{"compound": "orthorhombic Bi2Hf3Pd4Sb2", "space_group": "Fmm2", "system": "vanadium-on-Hf substitution (site 2 of 2), 1 in 9", "method": "r2SCAN+D3(BJ)-ATM", "computed gap between the highest occupied and lowest unoccupied levels [eV]": 0.000}
{"compound": "rhombohedral MgO8Pt3", "space_group": "R-3m", "method": "MS0", "remark": "doubtful: it includes the strain energy of another functional's geometry", "E_f [eV/atom]": -0.85}
{"compound": "monoclinic Cr3N2", "space_group": "C2/m", "system": "P_N (site 2 of 3), 1 in 18", "method": "MACE-MPA-0 (machine-learned potential)", "substitution energy [eV]": 0.64}
{"compound": "monoclinic Hf2Pt2Se5Te3", "space_group": "Pm", "system": "Sb_Se (site 3 of 5), 1 in 10", "method": "rVV10", "substitution energy [eV]": 1.53}
{"compound": "α-PbO2-type tin dioxide", "method": "DD-RSH-CAM", "computed maximum gap around the Fermi energy [eV]": 4.597, "computed gap between the highest occupied and lowest unoccupied levels [eV]": 4.597, "experiment": "SnO2 (Pbcn): band gap = 3.74 eV (film, optical transmission)"}
{"compound": "tetragonal O4TiV", "space_group": "I41md", "method": "HISS", "net magnetization [μ_B/atom]": 0.17}
{"compound": "cubic Cu4MnPd", "space_group": "F-43m", "method": "PBEsol+DMFT", "maximum long-time d-shell magnetic moment in the paramagnetic phase [μB]": 3.892, "maximum instantaneous local moment of a d shell [μB]": 3.976}
{"compound": "Sr2PbO4-type cadmium stannate", "system": "Li_Cd, 1 in 8", "method": "LDA", "remark": "doubtful: it includes the strain energy of another functional's geometry", "substitution energy [eV]": 0.20}